{"formula": "BN", "sg": "No. 42", "case": "at a pressure of 1.5 GPa", "xc": "GW (G₀W₀@HSE06)", "calculated direct gap E_g,dir [eV]": 6.866, "lab value": "BN (hexagonal (layered), P63/mmc): smallest direct gap = 6.42 eV (film, 300 K, photocurrent excitation spectroscopy)"}
{"formula": "MgTiRhIn", "sg": "F-43m", "case": "on the lattice of MgTiRhAl", "xc": "DFT (PBEsol)", "calculated direct gap E_g,dir [eV]": 1.336}
{"formula": "NiO2F2", "sg": "No. 2", "xc": "hybrid DFT (HSE06)", "calculated direct gap E_g,dir [eV]": 2.212}
{"formula": "B3 ZnO", "case": "uniaxial strain ∥ [001]: +2.4%", "xc": "GW (G₀W₀@r²SCAN)", "calculated direct gap E_g,dir [eV]": 2.267, "lab value": "unstrained ZnO (zinc blende, F-43m): band gap = 3.27 eV"}
{"formula": "HfTi3Sn2C6", "sg": "No. 156", "xc": "hybrid DFT (HSE06)", "calculated direct gap E_g,dir [eV]": 1.832, "direction-averaged hole mass m_h (harmonic mean) [m_0]": 0.530}
{"formula": "KNaPb2Br6", "sg": "No. 146", "xc": "hybrid DFT (HSE06)", "calculated direct gap E_g,dir [eV]": 3.528}
{"formula": "ZnPb3S4", "sg": "No. 12", "xc": "hybrid DFT (HSE06)", "remark": "doubtful: it relaxed to a cell whose proportions differ from the given one's by over 8%", "calculated direct gap E_g,dir [eV]": 1.736, "direction-averaged hole mass m_h (harmonic mean) [m_0]": 0.297, "G_Hill [GPa]": 16.84, "isotropic Young's modulus in the Voigt–Reuss–Hill (VRH) scheme [GPa]": 41.18, "isotropic Poisson ratio (VRH)": 0.222, "polycrystalline longitudinal sound velocity [km s⁻¹]": 2.694}
{"formula": "chalcopyrite ZnGeN2", "case": "(001) in-plane biaxial strain of +1%", "xc": "DFT (PBEsol)", "calculated direct gap E_g,dir [eV]": 1.533, "lab value": "ZnGeN2 (Pna21): band gap = 3.4 eV (vapor-liquid-solid grown, photoluminescence)"}
{"formula": "CuIn2AsSe2", "sg": "No. 119", "xc": "hybrid DFT (HSE06)", "calculated direct gap E_g,dir [eV]": 0.480}
{"formula": "Lu2Ti2O7", "sg": "No. 12", "xc": "r²SCAN+SOC", "calculated direct gap E_g,dir [eV]": 4.091}
{"formula": "CsO4Br", "sg": "F-43m", "case": "on the lattice of CsO4Cl", "xc": "DFT (LDA)", "calculated direct gap E_g,dir [eV]": 2.451}
{"formula": "Ba2YSbO6", "sg": "No. 148", "xc": "hybrid DFT (HSE06)", "calculated direct gap E_g,dir [eV]": 5.731}
{"formula": "Cs2ScAlTe4", "sg": "No. 5", "case": "(001) in-plane biaxial strain of +3%", "xc": "DD-r²SCANH", "calculated direct gap E_g,dir [eV]": 3.813}
{"formula": "CoAsO4", "sg": "C2/m", "xc": "HSE06+D3(BJ)", "calculated direct gap E_g,dir [eV]": 4.619}
{"formula": "KCl2", "sg": "C2/m", "xc": "hybrid DFT (HSE06)", "calculated direct gap E_g,dir [eV]": 4.242}
{"formula": "Li2BaTiO4", "sg": "No. 121", "xc": "DFT (LDA)", "calculated direct gap E_g,dir [eV]": 4.732}
{"formula": "K3AuSe2", "sg": "No. 167", "xc": "evGW@r²SCAN", "calculated direct gap E_g,dir [eV]": 4.645}
{"formula": "CdPbTeO6", "sg": "No. 149", "case": "same cell size and shape as CdSnTeO6", "xc": "hybrid DFT (HSE06)", "calculated direct gap E_g,dir [eV]": 2.965}
{"formula": "Ti4Ni4In2SbP", "sg": "No. 82", "xc": "DFT (LDA)", "calculated direct gap E_g,dir [eV]": 0.480}
{"formula": "Rb3AuBr2", "sg": "No. 71", "case": "same cell size and shape as Rb3AuI2", "xc": "hybrid DFT (HSE06)", "calculated direct gap E_g,dir [eV]": 3.878}
{"formula": "In3BSb4", "sg": "I-42m", "xc": "PBE0-1/3", "calculated direct gap E_g,dir [eV]": 1.592}
{"formula": "Mg3CdO4", "sg": "P-6m2", "case": "on the lattice of Mg3ZnO4", "xc": "BEEF-vdW", "calculated direct gap E_g,dir [eV]": 1.907}
{"formula": "InBNP", "sg": "No. 160", "xc": "hybrid DFT (HSE06)", "calculated direct gap E_g,dir [eV]": 0.928, "direction-averaged hole mass m_h (harmonic mean) [m_0]": 0.297}
{"formula": "Cd2SiO4", "sg": "No. 122", "case": "same cell size and shape as Zn2SiO4", "xc": "hybrid DFT (HSE06)", "calculated direct gap E_g,dir [eV]": 3.476}